Calculations on the (11-20) surface of Ag2AuSr (#160) (9.3 Å thick layer) with MS0 yield a calculated band gap of 0.00 eV.

Calculations on the (11-20) surface of PdNiAuIn2 (P3m1) (4.3 Å film) with HISS yield a calculated band gap of 0.00 eV.

With LAK, we obtain for SnCuAu (#129) (remark: doubtful) a density of states within about 0.4 eV of the Fermi level of 0.311 states/eV per atom.

With HSE06, we obtain for N substituting for O (site 3 of 6) in Sc2ZnVO6 (P1) (1 in 18) a substitution energy of 4.03 eV.

Calculations on a Cd(Sb) center in Al3Ti10Sb3 (#189) (substituted fraction x = 1/6) with PBEsol yield a density of states within about 0.4 eV of the Fermi level of 0.910 states/eV per atom.

With r²SCAN+rVV10, we obtain for a Cr(Rh) center in Rh3W (#194) (substituted fraction x = 1/18) (remark: doubtful: it includes the strain energy of another functional's geometry) a substitution energy of 0.73 eV.

With HSE06, we obtain for the (10-10) surface of Al2Pt3Sc (#194) (7.4 Å thick layer) a work function of 4.51 eV.

With DD-r²SCANH, we obtain for WNiCa2O6 (#14) a calculated widest gap near the Fermi level of 4.340 eV, a calculated gap between filled and empty levels of 4.340 eV and a largest spin moment on one atom of 1.764 μB. Measurements on it find an ordered moment of 1.94 μB (for Ni, at 10 K, by neutron diffraction, on a powder).